Computed values

formula; space group; case; functional; remark; result; experimental value
Gd2MgPb2; P4/mbm; -; r²SCAN; -; net magnetization 0.00 μB per atom; -
Ac3SbSe3; #161; -; HSE; -; calculated smallest direct band-gap energy Eg,dir 1.31 eV; -
IrRaLi; #194; -; r²SCAN; -; enthalpy of formation 0.08 eV atom⁻¹; -
Th(SeO3)2 (thorium selenite); #15; -; r²SCAN; -; high-frequency dielectric constant ε∞ (r2SCAN) 3.62; -
Al2Rh; #225; -; GGA-PBE; -; "ρ 5.15 g/cc; decomposition energy (negative if stable) 140 meV per atom; atomisation energy per atom 4.87 eV atom⁻¹; DOS at the Fermi level 0.50 per eV per atom"; -
Rb2CrF5; P4/mmm; -; r2SCAN+U; -; "ρ 3.52 g/cc; decomposition energy (negative if stable) 15 meV per atom"; -
Cu6NaCsS4; #1; -; r2SCANh; -; enthalpy of formation -0.59 eV atom⁻¹; -
CuVO3; Im-3; -; GGA-PBE; -; average volume per atom 9.6 Å3/atom; -
EuNaO2; #141; U: 5, valence: 3; r2SCAN+U, with Eu³⁺ and U = 5 eV; -; "highest filled 4f level in r2SCAN+U -3.6 eV; r2SCAN+U energy of the lowest unoccupied 4f state 2.2 eV"; -
Ba2UTiO6; I4/mmm; -; r2SCAN+U; -; "site magnetic moment (max.) 0.93 Bohr magnetons; magnetization 0.00 T; energetic preference for ferromagnetism over the lowest-lying alternative ordering -1 meV per magnetic atom"; -
Mg2Ca; #227; -; r²SCAN; -; average volume per atom 28.3 Å3/atom; Mg2Ca (P63/mmc): volume 28.62 Å³/atom (diffraction)
PuCaF6; #38; -; r²SCAN; -; "ρ 6.60 g/cc; atomisation energy per atom 5.28 eV atom⁻¹"; -
EuSr2SbO6; #225; -; the free ion's multiplets; -; effective magnetic moment of the free f ion at 300 K 3.1 Bohr magnetons; -
Li4SnO4; C2/m; -; GGA-PBEsol; -; ρ 3.73 g/cc; -
FeLiCl4; #31; -; GGA-PBE; -; average volume per atom 30.6 Å3/atom; -
vacancy-ordered double perovskite potassium hexachlorotitanate; -; -; GGA-PBE; -; net magnetization 0.00 μB per atom; -
Pd5Sr; #191; -; r²SCAN; -; average volume per atom 18.6 Å3/atom; volume 18.37 Å³/atom (diffraction)
CrRb2F4; #14; -; r2SCAN+U; -; enthalpy of formation -2.87 eV atom⁻¹; -
ZnCu2Zr; #225; -; r²SCAN; -; B0 137 GPa; -
UFe2O6; #162; -; r²SCAN; -; calculated band gap Eg 1.29 eV; -
Pd2MnF6; #60; -; r2SCAN+U; -; "ρ 5.22 g/cc; decomposition energy (negative if stable) 16 meV per atom"; -
Co3HfB2; #191; compare: mixture; PBEsol against the same mixture; -; PBEsol decomposition energy ΔE_decomp (compound minus competing-phase mixture) -108 meV per atom; -
CsTl4I5; Cmmm; -; r2SCAN+rVV10; -; net magnetization 0.00 μB per atom; -
CrRb3S4; #42; -; r²SCAN; -; "site magnetic moment (max.) 1.08 Bohr magnetons; magnetization 0.05 T; magnitude of the spin polarization at the Fermi level 100 %; energetic preference for ferromagnetism over the lowest-lying alternative ordering 7 meV per magnetic atom"; -
PaCu3Te4; #215; -; r²SCAN; -; "ρ 6.66 g/cc; decomposition energy (negative if stable) 186 meV per atom; atomisation energy per atom 3.68 eV atom⁻¹"; -
MnSbO4; #14; -; r2SCAN+U; the magnetic order is undecided; "site magnetic moment (max.) 3.38 Bohr magnetons; magnetization 0.71 T; energetic preference for ferromagnetism over the lowest-lying alternative ordering 1 meV per magnetic atom"; -
PdCo5; #123; double counting: fixed, kelvin: 600; PBEsol+DMFT at 600 K with a fixed double counting, paramagnetic; -; "band gap of the paramagnetic state from DMFT 0.0 eV; DMFT quasiparticle mass enhancement m*/mb 3.9; Sommerfeld coefficient γ per formula unit from DMFT 216.8 mJ/(mol K²); largest screened local moment along one axis from paramagnetic DMFT 1.4 Bohr magnetons; largest equal-time local moment along one axis in DMFT 1.83 Bohr magnetons"; -
B4PS3; #10; -; r2SCAN, on the structure from HSE06; -; ion-clamped dielectric constant from the r2SCAN meta-GGA 6.30; -
tetradymite-type Sb2Te2Se; #166; -; r2SCAN+rVV10; -; net magnetization 0.00 μB per atom; -
SmSbTe; #129; -; r2SCAN+rVV10; -; enthalpy of formation -1.39 eV atom⁻¹; -
CsRbInGa2; I4/mmm; -; r²SCAN; -; average volume per atom 34.2 Å3/atom; -
Rb3NiO6; #2; -; r2SCAN+U; -; calculated band gap Eg 0.46 eV; -